tetragonal Fe₃Mn (P4/mmm, No. 123) was studied in WC, where its theoretical band gap equals 0.00 eV. delta-AuSn (P6₃/mmc, No. 194) was studied in r²SCAN, where its density of states at the Fermi level equals 0.313 states/eV per atom and its mean Fermi velocity equals 11.90 10⁵ m/s. hexagonal C₂GePb (P-6m2, No. 187) was studied in rVV10, where its shear modulus (Hill average) equals 28.97 GPa, its Young's modulus (Hill average) equals 74.12 GPa, its elastic constant C11 equals 246.5 GPa, its elastic constant C12 equals 118.8 GPa, its elastic constant C13 equals 8.03 GPa and its elastic constant C33 equals 25.88 GPa. Within GGA-PBEsol, tetragonal H₅K₃Zn (I4/mcm, No. 140) (+0.75% (001) biaxial strain) is found to have a lattice constant a of 7.403 Å, a lattice constant c of 10.94 Å, a density of 2.080 g/cm³, a mean distance to the nearest neighbour of 2.118 Å, a shortest distance from H to its first shell of neighbours of 1.644 Å and a longest distance from H to its first shell of neighbours of 2.735 Å. When unstrained H5K3Zn (I4/mcm) is measured, a = 7.582, c = 11.167 Å (diffraction). monoclinic indium monotelluride (C2/m, No. 12) was studied in PET-OMat-S+D3(BJ) (machine-learned potential), where its volume equals 30.5 Å³/atom. In the lab, InTe (Fm-3m) shows a volume of 29.22 Å³/atom (diffraction). Within MACE-MPA-0 (machine-learned potential), rhombohedral BiIn₃O₆ (R3, No. 146) is found to have a lowest optical phonon at the zone centre (negative if imaginary) of 99.07 cm⁻¹. Within GGA-PBE, rhombohedral LaN₅Y₄ (R-3m, No. 166) (+1% (0001) biaxial strain) is found to have a strain normal to the (0001) plane of -0.512 %. tetragonal CuRu₄Ta₂Ti₃ (P4mm, No. 99) was studied in MACE-MPA-0 (machine-learned potential), where its shear modulus (Hill average) equals 67.77 GPa, its Young's modulus (Hill average) equals 181.9 GPa, its elastic constant C11 equals 311.9 GPa, its elastic constant C12 equals 146.7 GPa, its elastic constant C13 equals 151.4 GPa and its elastic constant C33 equals 224.3 GPa. Within GW (G0W0@PBE), t-zirconium dioxide (-0.75% axial strain in the [110] direction) is found to have a theoretical band gap of 5.59 eV. In the lab, unstrained ZrO2 (tetragonal, P42/nmc) shows a band gap of 5.8 eV. monoclinic Co₂NbO₈W (C2/m, No. 12) was studied in PBE+U, where its volume equals 13.0 Å³/atom. Within PET-MAD-S 1.6 (machine-learned potential), cubic BaO₃Ta (Pm-3m, No. 221) is found to have a shear modulus (Hill average) of 99.82 GPa, a Young's modulus (Hill average) of 252.0 GPa, an elastic constant C11 of 368.9 GPa, an elastic constant C12 of 80.50 GPa, an elastic constant C44 of 77.74 GPa and a Poisson's ratio (Hill average) of 0.262. cubic NiPdSi (F-43m, No. 216) (constrained to the PtPdSi lattice) was studied in GGA-PBEsol (remark: without LO-TO splitting), where its top optical phonon equals 300 cm-1. monoclinic ordered Sn₀.₅Ge₀.₅Si₂P₄ (Pm, No. 6) was studied in PBEsol+D3(BJ), where its density of states within about 0.4 eV of the Fermi level equals 0.204 states/eV per atom. beta-BiI (C2/m) (+1.5% uniaxial strain along [100]) was studied in HSE06@PBE, where its theoretical band gap equals 1.25 eV. In experiments on BiI (C2/m), the band gap is 0.14 eV (ARPES on cleaved). Within PET-MAD-S 1.6 (machine-learned potential), tetragonal AlBP₂ (P-4m2, No. 115) is found to have an elastic constant C44 of 96.13 GPa. Within PBE+D3(BJ), AlB5P6 (P-6m2) is found to have a mean electron mass of 0.43 m_e. Within PBE+U, LiNiSn2O6 (C2/c) is found to have a net moment of 0.10 μB/atom. tetragonal O₅TiW (I4mm, No. 107) was studied in LDA (remark: doubtful), where its mean electron mass equals 0.36 m_e. orthorhombic In₄Ni (Ccce, No. 68) (+1% (001) biaxial strain) was studied in SevenNet-l3i5 (machine-learned potential), where its energy relative to the unstrained cell equals 1.009 meV/atom and its mean in-plane stress, positive in tension equals 0.689 GPa. Ta4C3 (R3m) was studied in GGA-PBEsol, where its density of states within about 0.2 eV of the Fermi level equals 0.255 states/eV per atom. Within WC, rhombohedral ordered Hf₀.₅Zr₀.₅O₂ (R-3m, No. 166) (remark: doubtful: it includes the strain energy of another functional's geometry) is found to have an energy of formation of -3.51 eV/atom. trigonal ordered Ga₀.₅Al₀.₅As (P3m1, No. 156) was studied in AM05 (remark: without LO-TO splitting), where its top optical phonon equals 353 cm-1. cubic tantalum monocarbide was studied in LDA, where its volume equals 10.7 Å³/atom. As measured, it has a volume of 11.04 Å³/atom (diffraction). rhombohedral ordered Ga₀.₂Al₀.₈Sb (R3m, No. 160) was studied in GGA-PBEsol, where its volume equals 29.0 Å³/atom. CaYb (Pmmn) was studied in GGA-PBEsol, where its longest distance from Ca to its first shell of neighbours equals 3.829 Å. Within GGA-PBE, BaAg2Se2 (I4/mmm) (-2% biaxial strain in the (001) plane) is found to have a lowest optical phonon at the zone centre (negative if imaginary) of 43.66 cm⁻¹. Within rev-vdW-DF2, orthorhombic ordered RuCl₁.₅I₁.₅ (Amm2, No. 38) is found to have a volume of 27.3 Å³/atom. hexagonal delafossite copper scandium oxide was studied in GGA-PBE, where its volume equals 13.1 Å³/atom. As measured, CuScO2 (P63/mmc) has a volume of 12.79 Å³/atom (300 K, diffraction). Within AM05, trigonal AsGa₃InN₃ (P3m1, No. 156) is found to have a density of states within about 0.2 eV of the Fermi level of 0.115 states/eV per atom. Within LDA, tetragonal C₂Co₃Fe₃Mg₂ (P4mm, No. 99) (+0.5% axial strain in the [110] direction) is found to have a net moment of 0.49 μB/atom. In3GaTe2Se2 (C2) (+2.25% biaxial strain in the (010) plane, other dimensions held) was studied in GGA-PBEsol, where its mean distance to the nearest neighbour equals 2.739 Å, its shortest distance from Ga to its first shell of neighbours equals 2.455 Å and its longest distance from Ga to its first shell of neighbours equals 2.662 Å. Within r²SCAN, Ba2VO3F (P4/nmm) is found to have a largest spin moment on one atom of 1.850 μB.